Computed values

ordered CdS₀.₅Se₀.₅ (Pmn2₁, No. 31), +3.6% shear deformation between [100] and [010] by PBE0 -> computed band gap 2.39 eV
CaIrO3-type Ga2O3 (Cmcm) by r²SCAN+D4 -> computed band gap 2.39 eV; vs experiment: Ga2O3 (C2/m): band gap = 4.9 eV (direct)
RuO4 (C2/c), at 2 GPa by r²SCAN+rVV10 -> computed band gap 2.45 eV
MoAs (I4₁md, No. 109), lattice fixed to that of TaAs by hybrid DFT (HSE06) -> computed band gap 0.00 eV
PF₅ (P6₃/mmc, No. 194), +4.5% shear deformation between [11̄00] and [0001] by HSE06@PBE -> computed band gap 10.09 eV
Rh (Fm3̄m, No. 225), at 3 GPa by DFT (PBEsol) -> computed band gap 0.00 eV; vs experiment: Rh (Fm-3m) at ambient pressure: band gap = 0 eV (a metal, no gap)
ZrSiO₄ (Cmmm, No. 65) by HSE06@PBE -> computed band gap 3.43 eV; vs experiment: ZrSiO4 (body-centred tetragonal, I41/amd): band gap = 6.5 eV (approximate)
2H-Si₀.₅Ge₀.₅ by hybrid DFT (HSE06) -> computed band gap 1.00 eV; vs experiment: Si0.5Ge0.5 (alloy, amorphous): optical gap = 1.45 eV (film, hydrogenated a-Si,Ge:H, about 50 at.% Ge, glow discharge, Tauc plot)
NiO2, sheet, +1.5% biaxial strain in its plane by hybrid DFT (HSE06) (remark: doubtful: the step to a band edge, which was taken from another method's bands, may not hold here) -> computed band gap 2.85 eV
CdCl₂, nanosheet by PBE+SOC -> computed band gap 4.08 eV
Zr₂TiS₆ (P3̄m1, No. 164) by DFT (PBE) -> computed band gap 0.00 eV
zeta′-Au₅Sn, biaxially strained by -1.5% in the (0001) plane by DFT (PBE) -> computed band gap 0.00 eV; vs experiment: unstrained Au5Sn (R32): band gap = 0 eV (a metal, no gap)
ordered Ge₁.₅Si₁.₅N₄ (C2, No. 5), uniaxially strained by -3% along [001] by HSE06@PBE -> computed band gap 4.29 eV
Sc₃AlSi (Pm3̄m, No. 221) by DFT (r2SCAN) -> computed band gap 0.00 eV
LiBiCl₄, nanosheet, under an in-plane biaxial strain of +1.5% by HSE06@PBE -> computed band gap 3.76 eV
VMn₂Al (P4₂/mmc, No. 131) by DFT (r2SCAN) (remark: doubtful) -> computed band gap 0.00 eV